DFT results

According to hybrid DFT (HSE06), tetragonal Ti4WGe3 (titanium tungsten germanide) in No. 140 has a calculated band gap of 0.00 eV.

At the hybrid DFT (HSE06) level, trigonal CaMg2PAs in No. 156 shows a calculated band gap of 2.02 eV.

According to DFT (r2SCAN), the layered perovskite distrontium ruthenate (100) surface in No. 139 (7.7 Å film) has a calculated band gap of 0.00 eV.

According to hybrid DFT (HSE06), the orthorhombic ordered In0.4Al0.6P0.4As0.6 (100) surface in No. 44 (6.1 Å film) has a calculated band gap of 0.85 eV.

At the hybrid DFT (HSE06) level, the (010) surface of PdAg5 in Cmmm (12.0 Å film) shows a calculated band gap of 0.00 eV.

At the sX-LDA level, monoclinic Hf2SnS4Se2 in No. 8 shows a calculated band gap of 1.08 eV.

According to PBEsol+D3(BJ), tetragonal Ca4Zn2N2BiSb in No. 139 has a calculated band gap of 0.00 eV.

At the DFT (r2SCAN) level, monoclinic intermetallic V9Mo in No. 12 shows a calculated band gap of 0.00 eV.

At the r2SCAN+rVV10 level, a 2D form of monoclinic NiS6F2 in No. 12 (1 layer) (remark: not the ground state; doubtful: the k-points may have missed a band edge, or a crossing of bands) shows a calculated band gap of 1.44 eV.

According to rMS-RPBEl, the cubic intermetallic Pd3Ag (111) surface in No. 221 (11.3 Å film) has a calculated band gap of 0.00 eV.

At the HSE12 level, the rhombohedral KBiSTe (11-20) surface in No. 160 (6.4 Å film) shows a calculated band gap of 1.88 eV.

At the DFT (r2SCAN) level, hexagonal intermetallic Mg6ZnInGa in No. 190 shows a calculated band gap of 0.00 eV.

At the HISS level, the rhombohedral titanium aluminide (0001) surface in No. 166 (9.1 Å film) shows a calculated band gap of 0.00 eV. When bulk TiAl (P4/mmm) is measured, the band gap is 0 eV (metallic, no gap).

According to DFT (PBEsol), the rhombohedral ordered Ga0.4Al0.6 (10-11) surface in No. 166 (10.0 Å film) has a calculated band gap of 0.00 eV.

According to hybrid DFT (HSE06), the (001) surface of RbZnI3 in C2/m (5.8 Å film) has a calculated band gap of 4.76 eV.

According to HSE12, the monoclinic intermetallic Fe2Pd8Ag (100) surface in No. 12 (13.2 Å film) has a calculated band gap of 0.00 eV.